Simulation summary

Formula; Symmetry; Case; Method; Remark; Result; observed
C10H8N2S; #2; at 3 GPa; r²SCAN+D3(BJ); -; atomic volume 8.7 Å3/atom; C10H8N2S (P-1) at ambient pressure: volume 10.49 Å³/atom (120 K, diffraction)
Al2Ti5C3 MAX phase; -; -; OFR2; -; density of electronic states g(E) within roughly 0.2 eV on either side of the Fermi level 0.333 states/eV per atom; -
NiGe; #12; -; PET-OMat-S (machine-learned potential); -; formation energy -0.19 eV atom⁻¹; -
Al5AuMoTa; #25; -; r2SCAN; -; formation energy -0.34 eV atom⁻¹; -
alpha-KrF2; -; at 1 GPa; rVV10; -; effective mass of electrons 0.92 mₑ; -
Pd6AlTe; #123; on the lattice of ScPd6Te; PBEsol; -; "density of electronic states g(E) within roughly 0.2 eV on either side of the Fermi level 0.624 states/eV per atom; polycrystalline shear modulus in the Voigt-Reuss-Hill approximation 43.81 GPa; E_Hill 119.5 GPa; elastic stiffness coefficient c11 192.7 GPa; elastic stiffness coefficient c12 124.7 GPa; elastic stiffness coefficient c13 123.4 GPa"; -
C14H14N4O4; P-1; at 4 GPa; r²SCAN+D3(BJ); doubtful; hole effective mass (harmonic mean over directions) 7.017 mₑ; -
Ni4AgCo3; #123; -; PBEsol; -; computed band gap 0.00 eV; -
antiperovskite Sc3InN; Pm-3m; +1.2% biaxial strain in the (111) plane; r²SCAN-L; -; "density of electronic states g(E) within roughly 0.2 eV on either side of the Fermi level 0.519 states/eV per atom; E(ε) − E(0) 3.481 meV/atom; direction-averaged in-plane stress σip (positive for tension) 2.963 GPa"; -
NiPt4Fe5; #123; +0.75% uniaxial strain along [001]; r2SCAN; -; computed band gap 0.00 eV; -
NiCoSi4; #59; +1.5% biaxial strain in the (100) plane; r2SCAN; -; "a-axis lattice constant 3.718 Å; length of lattice vector b 5.423 Å; c 7.649 Å; density ρ 4.951 g/cm³; mean distance to the closest neighbouring atom 2.304 Å; min. Co–1NN distance 2.296 Å"; -
Cr3BP; #63; -; r2SCAN; -; density of electronic states g(E) within roughly 0.2 eV on either side of the Fermi level 0.995 states/eV per atom; -
Pb4S2SeTe; #156; -; PBEsol; -; effective mass of electrons 0.41 mₑ; -
MnB; #63; +1.6% biaxial strain in the (010) plane, other dimensions held; LDA; -; computed band gap 0.00 eV; unstrained MnB (Pnma): band gap 0 eV (a metal, no gap)
rhombohedral NbKO3; #160; -2% biaxial strain in the (10-10) plane; PBEsol; -; low-frequency dielectric constant 100.0; unstrained NbKO3 (Amm2): static permittivity 700 (293 K, approximate value)
PdCo2TiSi4; #6; -; SevenNet-0 (machine-learned potential); without LO-TO splitting; highest-frequency Γ mode without LO–TO splitting 433 cm⁻¹; -